First-principles data

At the DFT-r2SCAN level, a neutral Ta vacancy (site 1 of 4) in Ta7NbC8 (C2/m) (32-atom cell, from the pure elements) (remark: doubtful: it includes the strain energy of another functional's geometry) shows a defect formation enthalpy ΔHf of 4.1 eV.
At the DFT-HSE06 level, a two-dimensional (2D) nanosheet of ordered SbOBr0.5I0.5 (P4mm) (thickness of 2 layers) shows a calculated lowest direct bandgap of 2.490 eV.
According to DFT-r2SCAN, KNaGa3 intermetallic (I4/mmm) has a calculated Eg of 0.0 eV.
According to DFT-PBEsol, a neutral vacancy on the P sublattice (site 2 of 4) in ordered Ga0.5Al0.5P (P1) (32-atom simulation cell) has an average outward relaxation of the first-neighbor shell around the defect of -0.240 Å and a largest atomic shift in the host crystal of 0.325 Å.
According to PBE+D3(BJ), a neutral vacancy on the Se sublattice (next to 3 W) in NbWS2Se2 (P3m1) (24-atom host supercell, chemical potentials taken from the elemental phases) has a defect formation enthalpy ΔHf of 3.4 eV.
According to r2SCAN+rVV10, a sheet of WMoVS6 (Cm) (1 layer) (remark: doubtful: it includes the strain energy of another functional's geometry) has a heat of formation of -1.0 eV atom⁻¹.
According to DFT-PBE, the (001) surface of NiFe (Cccm) (6.2 Å film) has a specific surface energy of 2.3 J/m².
At the GFN1-xTB (tight binding) level, C2Si3 (Cm) shows an electronic density of states near the Fermi level (within about 0.4 eV) of 0.053 states/eV per atom.
At the DFT-r2SCAN level, the (001) facet of hafnium(IV) selenide (P21/c) (slab thickness = 9.9 Å) shows an ionization potential of 5.5 eV.
At the WC level, O on the N site in VTiCN (R3m) (dopant: O, 14.3%) shows an electronic density of states near the Fermi level (within about 0.4 eV) of 0.435 states/eV per atom.
According to DFT (LDA), LiRuZn2 intermetallic (Fm-3m) has an electronic density of states near the Fermi level (within about 0.4 eV) of 0.506 states/eV per atom.
At the DFT-r2SCAN level, fluorite-type PtAl2 (Fm-3m) (remark: doubtful: it includes the strain energy of another functional's geometry) shows a heat of formation of -0.9 eV atom⁻¹. Measurements on it find a formation enthalpy of -252 kJ/mol, or -0.8706 eV/atom (quoted from the de Boer and Pretorius compilations).